Computed values

HSE06 run on Sm2O2S in P-3m1 (remark: 4f levels left out) finished: theoretical smallest direct gap = 4.45 eV
HSE06 run on Ga(IO3)3 (gallium iodate) in P63 finished: theoretical smallest direct gap = 4.96 eV, theoretical energy gap including spin-orbit interaction = 4.84 eV, theoretical direct band gap with SOC = 4.89 eV; vs experiment: band gap 3.94 eV (powder, optical measurement), optical gap 3.94 eV (at an unstated temperature, by optical measurement)